DFT results

La<sub>6</sub>As<sub>2</sub>SbBi<sub>3</sub> in C2/m, #12
functional: optB88-vdW
electronic DOS in a window of about ±0.4 eV centered on the Fermi energy: 0.215 states/eV per atom

HfZrVS<sub>6</sub> in R3, #146
functional: MACE-MPA-0 (machine-learned potential)
remark: doubtful: it includes the strain energy of another functional's geometry
ΔE<sub>f</sub>: -1.25 eV per atom

NbRu<sub>5</sub>Si<sub>4</sub> in P4/mmm, #123
functional: r²SCAN
mean atomic volume: 13.0 A^3/atom

HfZr2CrC4 in P1, Cm order
functional: r²SCAN
theoretical density: 8.002 g cm⁻³
mean nearest-neighbor separation: 2.246 Å

C<sub>7</sub>H<sub>7</sub>ClN<sub>2</sub>S in P-1, #2, at p = 2 GPa
functional: r2SCAN+D4
calculated minimum direct band gap: 3.578 eV

Al<sub>3</sub>Sc<sub>2</sub>In<sub>2</sub>N<sub>7</sub> in I4/mmm, #139, +1.5% (001) biaxial strain, out-of-plane dimension fixed
functional: r²SCAN
calculated minimum direct band gap: 1.207 eV

barium cuprate in Cmmm, #65, uniaxial strain ε = +1.6% along [010]
functional: r2SCAN+rVV10
mean atomic volume: 15.2 A^3/atom

Zn<sub>2</sub>VSe<sub>4</sub> in I-4, #82
functional: WC
electronic DOS in a window of about ±0.2 eV centered on the Fermi energy: 0.409 states/eV per atom
spin polarization around the Fermi energy: 99.94 %
largest on-site spin moment: 1.052 μB

SrSiF6 in R-3
functional: GGA-PBEsol
remark: doubtful
m<sub>h</sub>* (harmonic average over directions): 6.745 mₑ

TaNb<sub>9</sub> in P4/mmm, #123, under biaxial strain of -1% in the (001) plane
functional: MACE-MPA-0 (machine-learned potential)
strain energy per atom: 2.782 meV per atom
mean in-plane stress (negative in compression): -2.475 GPa

Pd<sub>6</sub>CdSb in P4/mmm, #123, lattice parameters set to Pd<sub>6</sub>InSb values
functional: N12
electronic DOS in a window of about ±0.2 eV centered on the Fermi energy: 0.643 states/eV per atom

Sc<sub>2</sub>TiN<sub>3</sub> in P-3m1, #164
functional: GGA-PBEsol
electronic DOS in a window of about ±0.2 eV centered on the Fermi energy: 0.221 states/eV per atom

Nb4CoP in P4/mcc
functional: optB88-vdW
ΔE<sub>f</sub>: -0.42 eV per atom

RhPt3 in Pm-3m, +1.2% biaxial strain in the (001) plane
functional: GGA-PBEsol
lowest ω<sub>opt</sub>(Γ) (< 0 if imaginary): 124.8 cm-1

Nb3VS10 in Pm
functional: r2SCAN+D3(BJ)
mean first-shell distance ⟨R⟩ for the S site: 2.372 Å

AlN in Fm-3m, -1.5% uniaxial strain along [001]
functional: CHGNet 0.3.0+D3(BJ) (machine-learned potential)
mean atomic volume: 8.1 A^3/atom
experimental value: unstrained AlN (P63mc): volume 10.43 Å³/atom (diffraction)

IrCu<sub>4</sub>Ag in P3m1, #156, uniaxial strain ε = +2% along [11-20]
functional: r²SCAN
length of lattice vector a: 2.644 Å
cell length c: 12.86 Å
theoretical density: 11.65 g cm⁻³
mean nearest-neighbor separation: 2.552 Å
minimum distance from Ir to its nearest neighbors: 2.627 Å
longest Ir bond length in the first coordination shell: 2.927 Å

TiV<sub>2</sub>Mo in Fm-3m, #225
functional: GGA-PBEsol
lowest ω<sub>opt</sub>(Γ) (< 0 if imaginary): 163.3 cm-1

CdHg<sub>3</sub>Te<sub>4</sub> in I-42m, #121, under biaxial strain of -2% in the (100) plane
functional: HISS+SOC
mean atomic volume: 33.8 A^3/atom

LiCdCl<sub>3</sub> in Cmc2<sub>1</sub>, #36
functional: vdW-DF-C09
remark: doubtful: it includes the strain energy of another functional's geometry
ΔE<sub>f</sub>: -1.71 eV per atom

AlVSe4 in P2/m
functional: PBEsol+DMFT
maximum PM-phase persistent d-shell moment: 0.417 μB
largest instantaneous d-electron local moment: 1.815 μB
mass enhancement factor: 1.330

ThFe<sub>2</sub>Si<sub>2</sub> in I4/mmm, #139, uniaxial strain ε = -2.4% along [100]
functional: r2SCAN+rVV10
electronic DOS in a window of about ±0.2 eV centered on the Fermi energy: 0.609 states/eV per atom

Zr<sub>8</sub>OsRu in P-1, #2, uniaxial strain ε = +0.8% along [001]
functional: PET-OMat-S (machine-learned potential)
mean atomic volume: 20.9 A^3/atom

Rb<sub>4</sub>O<sub>8</sub>ICl<sub>3</sub> in Imm2, #44
functional: GGA-PBEsol
electron effective mass: 0.84 mₑ